Calculated properties

Zr₄V₄Sn₃Ge (#107); DFT-r2SCAN; compression modulus: 133 GPa
TiIrCu₂ (#129); DFT-r2SCAN; electronic density of states near the Fermi level (within about 0.2 eV): 0.575 states/eV per atom
CrS (P63/mmc); DFT (LDA) (remark: not the ground state; doubtful: it relaxed to a cell whose proportions differ from the given one's by over 8%); atomic volume: 11.9 Å3/atom; vs lab value: volume = 14.81 Å³/atom (diffraction)
VW (#129); DFT-HSE06; electronic density of states near the Fermi level (within about 0.2 eV): 0.730 states/eV per atom; Fermi-surface average of vF: 5.714 10⁵ m/s
SnSi2Ge2 (Cm); DFT (LDA); calculated minimum vertical band gap: 0.375 eV
Zn₄SSeTe₂ (#156); DFT-r2SCAN; lowest optical phonon frequency at Γ (imaginary shown as negative): 36.87 cm^-1
Mg₃Rh₃In (#166); MS0; calculated bandgap: 0.00 eV
Mg₂CuSn (#123); vdW-DF3-opt2; formation enthalpy: -0.10 eV/atom